Q: What does r2SCAN give for monoclinic RuNiSb4 (P2/m)?
A: The maximum integrated spin magnetization within an atomic sphere is 0.41 μB.

Q: What does r2SCAN give for orthorhombic SrSO4 (strontium sulfate) (Cmcm)?
A: The cell volume per atom is 14.5 Å³ per atom.
In experiments on SrSO4 (Pnma), the volume is 12.83 Å³/atom (diffraction).

Task: estimate the r2SCAN result for Pa3UN7 (Cmcm).
Answer: E_form -1.89 eV per atom

Q: What does r2SCAN+U+rVV10 give for Rb2NaMoCl6 (Fm-3m)?
A: The ΔE to next VB (same spin) is 0.14 eV.

Q: What does r2SCAN shifted to the HSE06 gap give for SbO(PO4) (Fddd)?
A: The refractive index n (λ → ∞) is 1.74, the ion-clamped dielectric constant is 3.01, the n at 589 nm is 1.76, the optical birefringence (λ → ∞) is 0.013, the Δn at 589 nm is 0.013 and the reciprocal dispersive power is 49.

Q: What does HSE06 give for monoclinic C6H12N2S4 (C2/m)?
A: The calculated smallest direct gap is 3.55 eV and the calculated electronic band gap E_g with SOC included is 3.26 eV.

Task: estimate the r2SCAN+rVV10 result for monoclinic Tl4TeSe4 (C2/m).
Answer: perceptual lightness L* 78, color coordinate a* 0.00, CIELAB b* (+ yellow, − blue) -4 and chroma (C*_ab) 4

Q: What does r2SCAN give for monoclinic GaPt8Fe2 (C2/m)?
A: The iron 3d density of states at the Fermi energy per eV per iron atom is 0.72, the platinum 5d density of states at the Fermi energy per eV per platinum atom is 0.58, the gallium 4s density of states at the Fermi energy per eV per gallium atom is 0.051 and the gallium 4p density of states at the Fermi energy per eV per gallium atom is 0.22.